DFT results

Q: What does PBE+D3(BJ) give for a two-dimensional structure of antimony selenide (space group Pnma, orthorhombic) (3 layers)?
A: The calculated bandgap energy is 0.75 eV.
Experimentally, bulk Sb2Se3 (orthorhombic, Pnma) has a band gap of 1.2 eV.

Task: estimate the PBE result for the tellurium dioxide (101) surface (space group P4₃2₁2, tetragonal) (8.1 Å film).
Answer: calculated bandgap energy 2.34 eV
In the lab, bulk TeO2 (P41212) shows an optical gap of 3.5 eV.

Q: What does PBEsol give for ZrSnS₂Se₂ (space group P2/m, monoclinic)?
A: The calculated bandgap energy is 0.00 eV.

Q: What does HSE06 give for a two-dimensional structure of beta-gallium selenide (3 layers)?
A: The calculated bandgap energy is 2.06 eV.
In the lab, GaSe (P63/mmc) shows an optical gap of 3.3 eV (nanostructure, 1 layer, cathodoluminescence).

Q: What does PBE give for the NiIn₄ (110) surface (space group Ccce, orthorhombic) (5.6 Å film)?
A: The calculated bandgap energy is 0.00 eV.

Q: What does PBE0 give for TiNiSi (space group F-43m)?
A: The calculated bandgap energy is 1.67 eV.

Q: What does PBE0@PBE give for the CsBSe₃ (001) surface (space group P2₁/c, monoclinic) (8.9 Å film)?
A: The calculated bandgap energy is 3.43 eV.

Q: What does PBE0+D3(BJ) give for the (10-10) surface of wurtzite InAs (space group P63mc) (7.5 Å film)?
A: The calculated bandgap energy is 2.09 eV.
Measurements on InAs (wurtzite, P63mc) find a band gap of 0.48 eV (nanostructure, 10 K, polarized photocurrent spectroscopy).